* Nb2S3 (P-31m, #162): r2SCAN average volume per atom 18 Å3/atom
* niningerite (MgS): r2SCAN average volume per atom 18 Å3/atom [measured: volume 17.61 Å³/atom (diffraction)]
* CsIn2GaTh3Te3 (Immm): r²SCAN+rVV10 average volume per atom 34 Å3/atom
* Ti6WO15 (P21/m, #11): r²SCAN+rVV10 average volume per atom 11 Å3/atom
* Cr3Nb9S16 (C2/m, #12): r2SCAN average volume per atom 18 Å3/atom
* Li17GdTa18CO35 (Cm, #8): r2SCAN average volume per atom 10 Å3/atom
* LiCaZnSiC6 (P-3m1, #164): r2SCAN average volume per atom 12 Å3/atom
* NdNiGe (I41md): PBEsol average volume per atom 20 Å3/atom
* B20 ReSi: r2SCAN average volume per atom 14 Å3/atom [measured: volume 13.61 Å³/atom (diffraction)]
* TiAl2Ge (Cmcm, #63): r2SCAN average volume per atom 16 Å3/atom
* Ag15CuTa15NbO48 (P1, #1): r²SCANh average volume per atom 12 Å3/atom
* PtIn16Sb15 (I-4m2): r2SCAN average volume per atom 35 Å3/atom
* cubic perovskite SrTaO3 (Pm-3m): r²SCAN+rVV10 average volume per atom 13 Å3/atom
* D019 Fe3Sn (P63/mmc): r2SCAN average volume per atom 14 Å3/atom [measured: volume 13.98 Å³/atom (diffraction)]
* Er7Os4Ag3 (P4/mmm, #123): r2SCAN average volume per atom 21 Å3/atom
* Cu2TiO3 (Cm, #8): r2SCAN average volume per atom 12 Å3/atom
* Li3Mn3O8 (Pmna, #53): r2SCAN average volume per atom 9 Å3/atom
* Cs7Pd12S16 (Pmm2, #25): r2SCAN average volume per atom 28 Å3/atom
* ScIn2W4N6 (R-3m): r²SCAN+rVV10 average volume per atom 12 Å3/atom
* YHfN2 (P63/mmc, #194): r2SCAN average volume per atom 13 Å3/atom
* Ca2MgMoO6 (R3, #146): r2SCAN average volume per atom 12 Å3/atom
* RbCuTiO3 (Cmcm, #63): r²SCAN+rVV10 average volume per atom 17 Å3/atom